{"compound": "ordered Pb2CSn0.5Ge0.5", "space_group": "P3m1, #156", "system": "(1,1) superlattice", "method": "TPSS", "DOS near EF (about ±0.4 eV) [states/eV per atom]": 0.367}
{"compound": "Pt2Pd3", "space_group": "Immm, #71", "method": "PBEsol", "remark": "doubtful", "DOS near EF (about ±0.4 eV) [states/eV per atom]": 1.601}
{"compound": "CoPdNi2Ge2Si2", "space_group": "Pm, #6", "system": "(1,1) superlattice", "method": "r2SCAN", "DOS near EF (about ±0.4 eV) [states/eV per atom]": 0.290}
{"compound": "AgSn", "space_group": "R-3m, #166", "method": "PBE+D3(BJ)", "DOS near EF (about ±0.4 eV) [states/eV per atom]": 0.324}
{"compound": "NbWSeSTe2", "space_group": "P3m1, #156", "system": "(2,2) superlattice", "method": "PBE+D3(BJ)", "remark": "doubtful", "DOS near EF (about ±0.4 eV) [states/eV per atom]": 0.467}
{"compound": "FeNiGe", "space_group": "P63/mmc", "method": "r2SCAN", "DOS near EF (about ±0.4 eV) [states/eV per atom]": 0.710, "spin polarization ratio near the Fermi energy [%]": -57.53, "maximum spin magnetic moment on a single atom [Bohr magnetons]": 2.854}
{"compound": "PtAu", "space_group": "P-6m2", "method": "r2SCAN", "DOS near EF (about ±0.4 eV) [states/eV per atom]": 0.554}
{"compound": "Lu2Au2SnGe", "space_group": "P3m1", "system": "1 + 1 superlattice", "method": "rev-vdW-DF2", "DOS near EF (about ±0.4 eV) [states/eV per atom]": 0.187}
{"compound": "ordered Sn0.75Si0.125Ge0.125", "space_group": "P-4m2, #115", "system": "(2,2) superlattice", "method": "PBEsol", "DOS near EF (about ±0.4 eV) [states/eV per atom]": 0.096}
{"compound": "IrPd", "space_group": "P4/mmm", "system": "1 + 1 superlattice", "method": "r2SCAN", "DOS near EF (about ±0.4 eV) [states/eV per atom]": 1.241, "direction-averaged Drude plasma frequency [eV]": 7.787, "bare in-plane plasma frequency ωp,ab [eV]": 7.852, "unscreened plasma frequency along c [eV]": 7.657, "direction-averaged ρλ [10⁻¹⁶ Ω m²]": 4.938, "in-plane ρλ product [10⁻¹⁶ Ω m²]": 5.060}
{"compound": "CoNi3Al8", "space_group": "C2/m, #12", "method": "LDA", "DOS near EF (about ±0.4 eV) [states/eV per atom]": 0.476}
{"compound": "RuCoZnGe", "space_group": "F-43m", "method": "PBE", "DOS near EF (about ±0.4 eV) [states/eV per atom]": 0.474}
{"compound": "ordered Hf0.5Ti0.5Ge", "space_group": "Amm2, #38", "method": "optB86b-vdW", "DOS near EF (about ±0.4 eV) [states/eV per atom]": 0.528}
{"compound": "LaYCF", "space_group": "R-3m, #166", "system": "(2,2) superlattice", "method": "WC", "DOS near EF (about ±0.4 eV) [states/eV per atom]": 0.333}
{"compound": "HfMgZn4", "space_group": "F-43m", "system": "1 + 1 superlattice", "method": "vdW-DF2", "remark": "doubtful", "DOS near EF (about ±0.4 eV) [states/eV per atom]": 0.582}
{"compound": "Ag5CuInSn", "space_group": "Pmm2, #25", "system": "(1,1) superlattice", "method": "PBE", "DOS near EF (about ±0.4 eV) [states/eV per atom]": 0.291}
{"compound": "TaMoW6", "space_group": "R-3m, #166", "system": "(1,1) superlattice", "method": "WC", "DOS near EF (about ±0.4 eV) [states/eV per atom]": 0.445}
{"compound": "TiSeS", "space_group": "P-3m1, #164", "system": "(2,2) superlattice", "method": "PBE+D3(BJ)", "remark": "doubtful", "DOS near EF (about ±0.4 eV) [states/eV per atom]": 0.295}
{"compound": "WVS2Te2", "space_group": "P3m1, #156", "method": "vdW-DF-C09", "DOS near EF (about ±0.4 eV) [states/eV per atom]": 0.362, "spin polarization ratio near the Fermi energy [%]": -26.26, "maximum spin magnetic moment on a single atom [Bohr magnetons]": 0.669}
{"compound": "FeB", "space_group": "Pnma", "method": "r2SCAN", "DOS near EF (about ±0.4 eV) [states/eV per atom]": 0.479, "spin polarization ratio near the Fermi energy [%]": -42.23, "maximum spin magnetic moment on a single atom [Bohr magnetons]": 2.185, "expt.": "ordered moment 1.1 μB (for Fe, 4 K, magnetisation)"}
{"compound": "Rh", "space_group": "Fm-3m, #225", "method": "PBEsol", "DOS near EF (about ±0.4 eV) [states/eV per atom]": 1.442}
{"compound": "TiWSe4", "space_group": "P-6m2, #187", "method": "r²SCAN+D3(BJ)", "DOS near EF (about ±0.4 eV) [states/eV per atom]": 0.279}
{"compound": "Ir2Cu3Ni3", "space_group": "P2/m, #10", "system": "(3,3) superlattice", "method": "r²SCAN+rVV10", "DOS near EF (about ±0.4 eV) [states/eV per atom]": 0.868, "spin polarization ratio near the Fermi energy [%]": -39.52, "maximum spin magnetic moment on a single atom [Bohr magnetons]": 0.886}
{"compound": "AuNiPdIn", "space_group": "P3m1, #156", "method": "SCAN", "remark": "doubtful", "DOS near EF (about ±0.4 eV) [states/eV per atom]": 0.825}